Li5PS4Br2 [Pmn21], temperature: 300
functional: Boltzmann equation in PET-MAD, on a structure that the potential relaxed and DFT didn't
mean lattice thermal conductivity at 300 K by the Boltzmann equation in a learned potential: 2.14 W/(m K)
lattice thermal conductivity in its best direction at 300 K by the Boltzmann equation in a learned potential: 2.45 W/(m K)
lattice thermal conductivity in its worst direction at 300 K by the Boltzmann equation in a learned potential: 1.89 W/(m K)
ratio of the best direction's lattice thermal conductivity to the worst's at 300 K by the Boltzmann equation in a learned potential: 1.30
mean lattice thermal conductivity with one isotope of each element at 300 K by the Boltzmann equation in a learned potential: 2.16 W/(m K)
mean width of the phonons, as a share of their frequency, at 300 K by the Boltzmann equation in a learned potential: 2.6 %

HfCoAs [F-43m], temperature: 300
functional: Boltzmann equation in PET-OMat, on a structure that the potential relaxed and DFT didn't
mean lattice thermal conductivity at 300 K by the Boltzmann equation in a learned potential: 15.79 W/(m K)
lattice thermal conductivity in its best direction at 300 K by the Boltzmann equation in a learned potential: 15.79 W/(m K)
lattice thermal conductivity in its worst direction at 300 K by the Boltzmann equation in a learned potential: 15.79 W/(m K)
ratio of the best direction's lattice thermal conductivity to the worst's at 300 K by the Boltzmann equation in a learned potential: 1.00
mean lattice thermal conductivity with one isotope of each element at 300 K by the Boltzmann equation in a learned potential: 15.88 W/(m K)
mean width of the phonons, as a share of their frequency, at 300 K by the Boltzmann equation in a learned potential: 0.6 %

LiBaLuO3 [Cmcm], temperature: 300
functional: Boltzmann equation in PET-MAD, on a structure that the potential relaxed and DFT didn't
mean lattice thermal conductivity at 300 K by the Boltzmann equation in a learned potential: 4.42 W/(m K)
lattice thermal conductivity in its best direction at 300 K by the Boltzmann equation in a learned potential: 6.35 W/(m K)
lattice thermal conductivity in its worst direction at 300 K by the Boltzmann equation in a learned potential: 2.51 W/(m K)
ratio of the best direction's lattice thermal conductivity to the worst's at 300 K by the Boltzmann equation in a learned potential: 2.53
mean lattice thermal conductivity with one isotope of each element at 300 K by the Boltzmann equation in a learned potential: 4.45 W/(m K)
mean width of the phonons, as a share of their frequency, at 300 K by the Boltzmann equation in a learned potential: 2.6 %

AcPO4 [P21/c], temperature: 300
functional: Boltzmann equation in PET-MAD, on a structure that the potential relaxed and DFT didn't
mean lattice thermal conductivity at 300 K by the Boltzmann equation in a learned potential: 2.33 W/(m K)
lattice thermal conductivity in its best direction at 300 K by the Boltzmann equation in a learned potential: 2.70 W/(m K)
lattice thermal conductivity in its worst direction at 300 K by the Boltzmann equation in a learned potential: 2.03 W/(m K)
ratio of the best direction's lattice thermal conductivity to the worst's at 300 K by the Boltzmann equation in a learned potential: 1.33
mean lattice thermal conductivity with one isotope of each element at 300 K by the Boltzmann equation in a learned potential: 2.33 W/(m K)
mean width of the phonons, as a share of their frequency, at 300 K by the Boltzmann equation in a learned potential: 2.3 %

SrIF [Pnma], temperature: 300
functional: Boltzmann equation in PET-MAD, on a structure that the potential relaxed and DFT didn't
mean lattice thermal conductivity at 300 K by the Boltzmann equation in a learned potential: 1.51 W/(m K)
lattice thermal conductivity in its best direction at 300 K by the Boltzmann equation in a learned potential: 2.44 W/(m K)
lattice thermal conductivity in its worst direction at 300 K by the Boltzmann equation in a learned potential: 0.88 W/(m K)
ratio of the best direction's lattice thermal conductivity to the worst's at 300 K by the Boltzmann equation in a learned potential: 2.77
mean lattice thermal conductivity with one isotope of each element at 300 K by the Boltzmann equation in a learned potential: 1.51 W/(m K)
mean width of the phonons, as a share of their frequency, at 300 K by the Boltzmann equation in a learned potential: 2.6 %

zinc-blende CdSe [F-43m], temperature: 300, grain: 50
functional: Boltzmann equation in PET-MAD, on a structure that the potential relaxed and DFT didn't
mean lattice thermal conductivity at 300 K by the Boltzmann equation in a learned potential: 9.60 W/(m K)
lattice thermal conductivity in its best direction at 300 K by the Boltzmann equation in a learned potential: 9.60 W/(m K)
lattice thermal conductivity in its worst direction at 300 K by the Boltzmann equation in a learned potential: 9.60 W/(m K)
ratio of the best direction's lattice thermal conductivity to the worst's at 300 K by the Boltzmann equation in a learned potential: 1.00
mean lattice thermal conductivity with one isotope of each element at 300 K by the Boltzmann equation in a learned potential: 9.90 W/(m K)
mean width of the phonons, as a share of their frequency, at 300 K by the Boltzmann equation in a learned potential: 3.1 %
experiment: CdSe (P63mc): thermal conductivity = 9 W/(m K) (300 K, approximate)

AuBiAs6P8 [Pnma], temperature: 300
functional: Boltzmann equation in PET-MAD, on a structure that the potential relaxed and DFT didn't
mean lattice thermal conductivity at 300 K by the Boltzmann equation in a learned potential: 0.66 W/(m K)
lattice thermal conductivity in its best direction at 300 K by the Boltzmann equation in a learned potential: 1.72 W/(m K)
lattice thermal conductivity in its worst direction at 300 K by the Boltzmann equation in a learned potential: 0.13 W/(m K)
ratio of the best direction's lattice thermal conductivity to the worst's at 300 K by the Boltzmann equation in a learned potential: 13.63
mean lattice thermal conductivity with one isotope of each element at 300 K by the Boltzmann equation in a learned potential: 0.66 W/(m K)
mean width of the phonons, as a share of their frequency, at 300 K by the Boltzmann equation in a learned potential: 6.5 %

CsCo2VS6 [Cm], temperature: 300
functional: Boltzmann equation in PET-MAD, on a structure that the potential relaxed and DFT didn't
mean lattice thermal conductivity at 300 K by the Boltzmann equation in a learned potential: 1.47 W/(m K)
lattice thermal conductivity in its best direction at 300 K by the Boltzmann equation in a learned potential: 2.30 W/(m K)
lattice thermal conductivity in its worst direction at 300 K by the Boltzmann equation in a learned potential: 0.59 W/(m K)
ratio of the best direction's lattice thermal conductivity to the worst's at 300 K by the Boltzmann equation in a learned potential: 3.92
mean lattice thermal conductivity with one isotope of each element at 300 K by the Boltzmann equation in a learned potential: 1.48 W/(m K)
mean width of the phonons, as a share of their frequency, at 300 K by the Boltzmann equation in a learned potential: 3.6 %

Ba3Ge4Te [I4/mcm], temperature: 300
functional: Boltzmann equation in PET-MAD, on a structure that the potential relaxed and DFT didn't
mean lattice thermal conductivity at 300 K by the Boltzmann equation in a learned potential: 0.84 W/(m K)
lattice thermal conductivity in its best direction at 300 K by the Boltzmann equation in a learned potential: 1.15 W/(m K)
lattice thermal conductivity in its worst direction at 300 K by the Boltzmann equation in a learned potential: 0.69 W/(m K)
ratio of the best direction's lattice thermal conductivity to the worst's at 300 K by the Boltzmann equation in a learned potential: 1.68
mean lattice thermal conductivity with one isotope of each element at 300 K by the Boltzmann equation in a learned potential: 0.85 W/(m K)
mean width of the phonons, as a share of their frequency, at 300 K by the Boltzmann equation in a learned potential: 3.5 %

SnSeS [P-3m1], temperature: 300
functional: Boltzmann equation in PET-MAD, on a structure that the potential relaxed and DFT didn't
mean lattice thermal conductivity at 300 K by the Boltzmann equation in a learned potential: 7.12 W/(m K)
lattice thermal conductivity in its best direction at 300 K by the Boltzmann equation in a learned potential: 10.62 W/(m K)
mean lattice thermal conductivity with one isotope of each element at 300 K by the Boltzmann equation in a learned potential: 7.24 W/(m K)
mean width of the phonons, as a share of their frequency, at 300 K by the Boltzmann equation in a learned potential: 2.3 %
share of the lattice thermal conductivity that is tunnelling between modes at 300 K by the Boltzmann equation in a learned potential: 2 %
share of the heat-carrying phonons' scattering that is by four-phonon collisions at 300 K by the Boltzmann equation in a learned potential: 5 %

CuReN2 [P63/mmc], temperature: 300
functional: Boltzmann equation in PET-MAD, on a structure that the potential relaxed and DFT didn't
mean lattice thermal conductivity at 300 K by the Boltzmann equation in a learned potential: 82.46 W/(m K)
lattice thermal conductivity in its best direction at 300 K by the Boltzmann equation in a learned potential: 85.26 W/(m K)
lattice thermal conductivity in its worst direction at 300 K by the Boltzmann equation in a learned potential: 76.84 W/(m K)
ratio of the best direction's lattice thermal conductivity to the worst's at 300 K by the Boltzmann equation in a learned potential: 1.11
mean lattice thermal conductivity with one isotope of each element at 300 K by the Boltzmann equation in a learned potential: 87.61 W/(m K)
mean width of the phonons, as a share of their frequency, at 300 K by the Boltzmann equation in a learned potential: 0.4 %

Na3AgPb2O6 [C2/m], temperature: 300
functional: Boltzmann equation in PET-MAD, on a structure that the potential relaxed and DFT didn't
mean lattice thermal conductivity at 300 K by the Boltzmann equation in a learned potential: 2.00 W/(m K)
lattice thermal conductivity in its best direction at 300 K by the Boltzmann equation in a learned potential: 2.41 W/(m K)
lattice thermal conductivity in its worst direction at 300 K by the Boltzmann equation in a learned potential: 1.43 W/(m K)
ratio of the best direction's lattice thermal conductivity to the worst's at 300 K by the Boltzmann equation in a learned potential: 1.68
mean lattice thermal conductivity with one isotope of each element at 300 K by the Boltzmann equation in a learned potential: 2.00 W/(m K)
mean width of the phonons, as a share of their frequency, at 300 K by the Boltzmann equation in a learned potential: 6.0 %

BaCaAs2 [P-62m], temperature: 300
functional: Boltzmann equation in PET-MAD, on a structure that the potential relaxed and DFT didn't
mean lattice thermal conductivity at 300 K by the Boltzmann equation in a learned potential: 1.51 W/(m K)
lattice thermal conductivity in its best direction at 300 K by the Boltzmann equation in a learned potential: 1.53 W/(m K)
lattice thermal conductivity in its worst direction at 300 K by the Boltzmann equation in a learned potential: 1.46 W/(m K)
ratio of the best direction's lattice thermal conductivity to the worst's at 300 K by the Boltzmann equation in a learned potential: 1.05
mean lattice thermal conductivity with one isotope of each element at 300 K by the Boltzmann equation in a learned potential: 1.51 W/(m K)
mean width of the phonons, as a share of their frequency, at 300 K by the Boltzmann equation in a learned potential: 3.0 %

GeSiO4 [I-4], temperature: 300
functional: Boltzmann equation in PET-MAD (on a structure that the potential relaxed and DFT didn't)
mean lattice thermal conductivity at 300 K by the Boltzmann equation in a learned potential: 13.30 W/(m K)
lattice thermal conductivity in its best direction at 300 K by the Boltzmann equation in a learned potential: 14.80 W/(m K)
lattice thermal conductivity in its worst direction at 300 K by the Boltzmann equation in a learned potential: 10.3 W/(m K)
ratio of the best direction's lattice thermal conductivity to the worst's at 300 K by the Boltzmann equation in a learned potential: 1.44
mean lattice thermal conductivity with one isotope of each element at 300 K by the Boltzmann equation in a learned potential: 13.50 W/(m K)
mean width of the phonons, as a share of their frequency, at 300 K by the Boltzmann equation in a learned potential: 1.6 %

Na2ReTcN4 [P-6m2], temperature: 300
functional: Boltzmann equation in PET-MAD (on a structure that the potential relaxed and DFT didn't)
mean lattice thermal conductivity at 300 K by the Boltzmann equation in a learned potential: 46.30 W/(m K)
lattice thermal conductivity in its best direction at 300 K by the Boltzmann equation in a learned potential: 66.00 W/(m K)
lattice thermal conductivity in its worst direction at 300 K by the Boltzmann equation in a learned potential: 6.80 W/(m K)
ratio of the best direction's lattice thermal conductivity to the worst's at 300 K by the Boltzmann equation in a learned potential: 9.74
mean lattice thermal conductivity with one isotope of each element at 300 K by the Boltzmann equation in a learned potential: 47.10 W/(m K)
mean width of the phonons, as a share of their frequency, at 300 K by the Boltzmann equation in a learned potential: 0.7 %

ScTaO4 [I-4m2], temperature: 300
functional: Boltzmann equation in PET-OMAD, on a structure that the potential relaxed and DFT didn't
mean lattice thermal conductivity at 300 K by the Boltzmann equation in a learned potential: 11.66 W/(m K)
lattice thermal conductivity in its best direction at 300 K by the Boltzmann equation in a learned potential: 14.82 W/(m K)
lattice thermal conductivity in its worst direction at 300 K by the Boltzmann equation in a learned potential: 5.36 W/(m K)
ratio of the best direction's lattice thermal conductivity to the worst's at 300 K by the Boltzmann equation in a learned potential: 2.77
mean lattice thermal conductivity with one isotope of each element at 300 K by the Boltzmann equation in a learned potential: 11.67 W/(m K)
mean width of the phonons, as a share of their frequency, at 300 K by the Boltzmann equation in a learned potential: 2.1 %

NbRuAs [F-43m], temperature: 300
functional: Boltzmann equation in PET-OMat, on a structure that the potential relaxed and DFT didn't
mean lattice thermal conductivity at 300 K by the Boltzmann equation in a learned potential: 28.73 W/(m K)
lattice thermal conductivity in its best direction at 300 K by the Boltzmann equation in a learned potential: 28.73 W/(m K)
lattice thermal conductivity in its worst direction at 300 K by the Boltzmann equation in a learned potential: 28.73 W/(m K)
ratio of the best direction's lattice thermal conductivity to the worst's at 300 K by the Boltzmann equation in a learned potential: 1.00
mean lattice thermal conductivity with one isotope of each element at 300 K by the Boltzmann equation in a learned potential: 29.80 W/(m K)
mean width of the phonons, as a share of their frequency, at 300 K by the Boltzmann equation in a learned potential: 0.3 %

NiSi5P4 [I-4], temperature: 300
functional: Boltzmann equation in PET-MAD, on a structure that the potential relaxed and DFT didn't
mean lattice thermal conductivity at 300 K by the Boltzmann equation in a learned potential: 27.96 W/(m K)
lattice thermal conductivity in its best direction at 300 K by the Boltzmann equation in a learned potential: 28.18 W/(m K)
lattice thermal conductivity in its worst direction at 300 K by the Boltzmann equation in a learned potential: 27.5 W/(m K)
ratio of the best direction's lattice thermal conductivity to the worst's at 300 K by the Boltzmann equation in a learned potential: 1.02
mean lattice thermal conductivity with one isotope of each element at 300 K by the Boltzmann equation in a learned potential: 28.68 W/(m K)
mean width of the phonons, as a share of their frequency, at 300 K by the Boltzmann equation in a learned potential: 0.5 %

K2SnAs2 [Ibam], temperature: 300
functional: Boltzmann equation in PET-MAD, on a structure that the potential relaxed and DFT didn't
mean lattice thermal conductivity at 300 K by the Boltzmann equation in a learned potential: 0.59 W/(m K)
lattice thermal conductivity in its best direction at 300 K by the Boltzmann equation in a learned potential: 0.84 W/(m K)
lattice thermal conductivity in its worst direction at 300 K by the Boltzmann equation in a learned potential: 0.38 W/(m K)
ratio of the best direction's lattice thermal conductivity to the worst's at 300 K by the Boltzmann equation in a learned potential: 2.21
mean lattice thermal conductivity with one isotope of each element at 300 K by the Boltzmann equation in a learned potential: 0.60 W/(m K)
mean width of the phonons, as a share of their frequency, at 300 K by the Boltzmann equation in a learned potential: 7.6 %

monoclinic NiP2 [C2/c], temperature: 300
functional: Boltzmann equation in PET-MAD, on a structure that the potential relaxed and DFT didn't
mean lattice thermal conductivity at 300 K by the Boltzmann equation in a learned potential: 52.39 W/(m K)
lattice thermal conductivity in its best direction at 300 K by the Boltzmann equation in a learned potential: 70.02 W/(m K)
lattice thermal conductivity in its worst direction at 300 K by the Boltzmann equation in a learned potential: 28.33 W/(m K)
ratio of the best direction's lattice thermal conductivity to the worst's at 300 K by the Boltzmann equation in a learned potential: 2.47
mean lattice thermal conductivity with one isotope of each element at 300 K by the Boltzmann equation in a learned potential: 56.00 W/(m K)
mean width of the phonons, as a share of their frequency, at 300 K by the Boltzmann equation in a learned potential: 0.3 %

K3AsSe4 [R3c], temperature: 300
functional: Boltzmann equation in PET-MAD, on a structure that the potential relaxed and DFT didn't
mean lattice thermal conductivity at 300 K by the Boltzmann equation in a learned potential: 0.35 W/(m K)
lattice thermal conductivity in its best direction at 300 K by the Boltzmann equation in a learned potential: 0.36 W/(m K)
lattice thermal conductivity in its worst direction at 300 K by the Boltzmann equation in a learned potential: 0.32 W/(m K)
ratio of the best direction's lattice thermal conductivity to the worst's at 300 K by the Boltzmann equation in a learned potential: 1.10
mean lattice thermal conductivity with one isotope of each element at 300 K by the Boltzmann equation in a learned potential: 0.35 W/(m K)
mean width of the phonons, as a share of their frequency, at 300 K by the Boltzmann equation in a learned potential: 7.0 %

Mg2GeO4 [Pnma], temperature: 300
functional: Boltzmann equation in PET-MAD, on a structure that the potential relaxed and DFT didn't
mean lattice thermal conductivity at 300 K by the Boltzmann equation in a learned potential: 7.40 W/(m K)
lattice thermal conductivity in its best direction at 300 K by the Boltzmann equation in a learned potential: 9.01 W/(m K)
lattice thermal conductivity in its worst direction at 300 K by the Boltzmann equation in a learned potential: 4.75 W/(m K)
ratio of the best direction's lattice thermal conductivity to the worst's at 300 K by the Boltzmann equation in a learned potential: 1.90
mean lattice thermal conductivity with one isotope of each element at 300 K by the Boltzmann equation in a learned potential: 7.55 W/(m K)
mean width of the phonons, as a share of their frequency, at 300 K by the Boltzmann equation in a learned potential: 1.7 %

RbPdTlAs2 [Cmcm], temperature: 300
functional: Boltzmann equation in PET-OMAD, on a structure that the potential relaxed and DFT didn't
mean lattice thermal conductivity at 300 K by the Boltzmann equation in a learned potential: 0.40 W/(m K)
lattice thermal conductivity in its best direction at 300 K by the Boltzmann equation in a learned potential: 0.51 W/(m K)
lattice thermal conductivity in its worst direction at 300 K by the Boltzmann equation in a learned potential: 0.35 W/(m K)
ratio of the best direction's lattice thermal conductivity to the worst's at 300 K by the Boltzmann equation in a learned potential: 1.48
mean lattice thermal conductivity with one isotope of each element at 300 K by the Boltzmann equation in a learned potential: 0.40 W/(m K)
mean width of the phonons, as a share of their frequency, at 300 K by the Boltzmann equation in a learned potential: 7.1 %

monoclinic AlNbO4 [C2/m], temperature: 300
functional: Boltzmann equation in PET-MAD, on a structure that the potential relaxed and DFT didn't
mean lattice thermal conductivity at 300 K by the Boltzmann equation in a learned potential: 13.86 W/(m K)
lattice thermal conductivity in its best direction at 300 K by the Boltzmann equation in a learned potential: 18.25 W/(m K)
lattice thermal conductivity in its worst direction at 300 K by the Boltzmann equation in a learned potential: 11.28 W/(m K)
ratio of the best direction's lattice thermal conductivity to the worst's at 300 K by the Boltzmann equation in a learned potential: 1.62
mean lattice thermal conductivity with one isotope of each element at 300 K by the Boltzmann equation in a learned potential: 13.87 W/(m K)
mean width of the phonons, as a share of their frequency, at 300 K by the Boltzmann equation in a learned potential: 1.5 %
experiment: thermal conductivity = 2 W/(m K) (polycrystal, 90.6% dense, 298 K, laser flash with DSC heat capacity)